DFT results

Crystal; Symmetry; Case; Method; Result; experimental value
ordered Mg0.5Zn0.5Al2O4; R3m; N(O) (next to 2 Al, 1 Mg and 1 Zn), 1 in every 16 substituted; r2SCAN meta-GGA; "unit-cell edge length a 5.715 Å; c lattice constant 14.16 Å; mean dopant-site bond length (CN = 4) 1.936 Å; relative change in volume per atom 0.579 %"; -
Sc5Hf3N8; R-3m; O(N) (next to 3 Hf and 3 Sc), 1 in every 16 substituted; r2SCAN meta-GGA; "unit-cell edge length a 6.371 Å; c lattice constant 15.59 Å; mean dopant-site bond length (CN = 6) 2.290 Å; relative change in volume per atom -0.094 %"; -
Rh2ZnB; P21/m; -; r2SCAN meta-GGA; "unit-cell edge length a 2.901 Å; b lattice parameter 5.675 Å; c lattice constant 5.923 Å"; -
CaLa3Pt8; Cm; K(La) (next to 1 Ca, 3 La and 12 Pt), 1 in every 9 substituted; r2SCAN meta-GGA; "unit-cell edge length a 9.529 Å; b lattice parameter 5.503 Å; c lattice constant 9.524 Å; mean dopant-site bond length (CN = 16) 3.267 Å; relative change in volume per atom -0.124 %"; -
Zn6S5Se; C222; Ag substituting for Zn (next to 4 S), 1 in 12; r2SCAN meta-GGA; "unit-cell edge length a 5.424 Å; b lattice parameter 16.52 Å; c lattice constant 5.439 Å; mean dopant-site bond length (CN = 4) 2.479 Å; relative change in volume per atom 1.215 %"; -
VPt4SSe9; P3m1; -; r2SCAN+D3(BJ); "unit-cell edge length a 3.688 Å; c lattice constant 26.33 Å"; -
Rh3Co7; P-6m2; Ru(Co) (site 2 of 4), 14.3% Ru doping; r2SCAN meta-GGA; "unit-cell edge length a 2.612 Å; c lattice constant 20.64 Å; mean dopant-site bond length (CN = 12) 2.598 Å; relative change in volume per atom 2.712 %"; -
Ca2GeS4; Fddd; -; HSE06 hybrid DFT; "unit-cell edge length a 7.577 Å; b lattice parameter 12.25 Å; c lattice constant 15.14 Å; theoretical density 2.658 g/cm³; average distance from each atom to its closest neighbor 2.384 Å; mean separation ⟨d⟩ between calcium and its 6 closest neighbors 2.877 Å"; Ca2GeS4 (orthorhombic, Pnma): density = 2.58 g/cm³
ordered Cd0.125Zn0.875S0.75Se0.25; P3m1; -; r2SCAN meta-GGA; "unit-cell edge length a 3.893 Å; c lattice constant 25.64 Å"; -
ScNi2P2; I4/mmm; -; r2SCAN meta-GGA; "unit-cell edge length a 3.735 Å; c lattice constant 9.247 Å"; -
Cs2Pt3S4; Fmmm; Sb(S), 1 in every 16 substituted; r2SCAN meta-GGA; "unit-cell edge length a 6.484 Å; b lattice parameter 10.98 Å; c lattice constant 14.13 Å; mean dopant-site bond length (CN = 3) 2.607 Å; relative change in volume per atom 1.864 %"; -
Sc3InAl2N6; Cm; -; r2SCAN meta-GGA; "unit-cell edge length a 13.84 Å; b lattice parameter 3.102 Å; c lattice constant 6.162 Å"; -
Cd2HgSe3; R3; Al(Cd) (site 1 of 2), 1 in every 8 substituted; r2SCAN meta-GGA; "unit-cell edge length a 7.545 Å; c lattice constant 21.14 Å; mean dopant-site bond length (CN = 4) 2.439 Å; relative change in volume per atom -0.478 %"; -
ScNi5; P6/mmm; Al substituting for Ni (6-fold site), 10% Al; r2SCAN meta-GGA; "unit-cell edge length a 4.772 Å; c lattice constant 3.894 Å; mean dopant-site bond length (CN = 6) 2.393 Å; relative change in volume per atom 2.343 %"; -
ordered Ga0.6Al0.4P0.6Sb0.4; R3m; Se(Sb) (next to 4 Ga), 1 in every 8 substituted; r2SCAN meta-GGA; "unit-cell edge length a 4.048 Å; c lattice constant 49.75 Å; mean dopant-site bond length (CN = 4) 2.571 Å; relative change in volume per atom -0.600 %"; -
wurtzstannite Cu2HgGeS4; -; Bi(Ge), 1 in every 4 substituted; r2SCAN meta-GGA; "unit-cell edge length a 7.762 Å; b lattice parameter 6.641 Å; c lattice constant 6.383 Å; mean dopant-site bond length (CN = 4) 2.633 Å; relative change in volume per atom 3.341 %"; -
ordered Mg0.5Zn1.5LaIn2; C222; -; r2SCAN meta-GGA; "unit-cell edge length a 6.357 Å; b lattice parameter 6.369 Å; c lattice constant 11.67 Å"; -
ordered In0.2Ga0.4Al0.4P; Cm; -; r2SCAN meta-GGA; "unit-cell edge length a 13.00 Å; b lattice parameter 3.921 Å; c lattice constant 9.622 Å"; -
ordered Sn0.375Ge0.375Si0.25; Pm; Al(Sn) (next to 3 Ge and 1 Sn), 1 in every 12 substituted; r2SCAN meta-GGA; "unit-cell edge length a 7.286 Å; b lattice parameter 4.176 Å; c lattice constant 7.278 Å; mean dopant-site bond length (CN = 4) 2.532 Å; relative change in volume per atom -1.326 %"; -
TaNi9Sb2; P4/mmm; W substituting for Ta, 1 in 4; r2SCAN meta-GGA; "unit-cell edge length a 3.667 Å; c lattice constant 11.06 Å; mean dopant-site bond length (CN = 12) 2.534 Å; relative change in volume per atom -0.183 %"; -
Nb14VPt; P4/mmm; Mo(Nb) (site 1 of 5), 1 in every 28 substituted; r2SCAN meta-GGA; "unit-cell edge length a 6.527 Å; c lattice constant 6.522 Å; mean dopant-site bond length (CN = 8) 2.775 Å; relative change in volume per atom -0.446 %"; -
Ag2SiTe3; Cc; -; GGA-PBEsol; "unit-cell edge length a 7.455 Å; b lattice parameter 13.29 Å; c lattice constant 7.439 Å"; -
ordered In0.25Ga0.25Al0.5N; I-42m; -; r2SCAN meta-GGA; "unit-cell edge length a 4.564 Å; c lattice constant 9.059 Å"; -
WC-type TaN; -; -; r2SCAN meta-GGA; "unit-cell edge length a 2.941 Å; c lattice constant 2.889 Å"; a = 2.94, c = 2.89 Å (single crystal, single-crystal XRD)
Y6PtIn2; P-62m; Ta(Y) (14-fold site), 1 in every 18 substituted; r2SCAN meta-GGA; "unit-cell edge length a 8.594 Å; c lattice constant 3.914 Å; mean dopant-site bond length (CN = 2) 2.554 Å; relative change in volume per atom -1.748 %"; -
CuGa4AlTe8; P-42m; -; r2SCAN meta-GGA; "unit-cell edge length a 5.956 Å; c lattice constant 12.04 Å"; -
CaSiN2; Pna21; -; r2SCAN meta-GGA; "unit-cell edge length a 5.262 Å; b lattice parameter 7.294 Å; c lattice constant 5.164 Å"; -
Cu2CdGeS2Se2; C2; Zn(Cu), 1 in every 8 substituted; r2SCAN meta-GGA; "unit-cell edge length a 12.18 Å; b lattice parameter 5.658 Å; c lattice constant 5.668 Å; mean dopant-site bond length (CN = 4) 2.412 Å; relative change in volume per atom 1.836 %"; -
Hf2ZrN2; R3m; -; r2SCAN meta-GGA; "unit-cell edge length a 3.215 Å; c lattice constant 23.74 Å; theoretical density 11.16 g/cm³; average distance from each atom to its closest neighbor 2.242 Å; minimum nearest-neighbour distance 2.217 Å"; -
Y3NiIn3Sn2; P-62m; -; r2SCAN meta-GGA; "unit-cell edge length a 7.566 Å; c lattice constant 4.327 Å; theoretical density 7.023 g/cm³; average distance from each atom to its closest neighbor 2.869 Å; minimum nearest-neighbour distance 2.779 Å"; -
CaGe2O5; Pbam; Ni substituting for Ge (6-fold site), 1 in 8; HSE06 hybrid DFT; "unit-cell edge length a 7.326 Å; b lattice parameter 8.265 Å; c lattice constant 5.692 Å; mean dopant-site bond length (CN = 6) 1.875 Å; relative change in volume per atom -0.779 %"; -
Eu2SiS4; P21/m; Lu(Eu) (site 2 of 2), 12.5% Lu doping; GGA-PBEsol; "unit-cell edge length a 6.418 Å; b lattice parameter 6.370 Å; c lattice constant 7.736 Å; mean dopant-site bond length (CN = 6) 2.838 Å; relative change in volume per atom -3.316 %"; -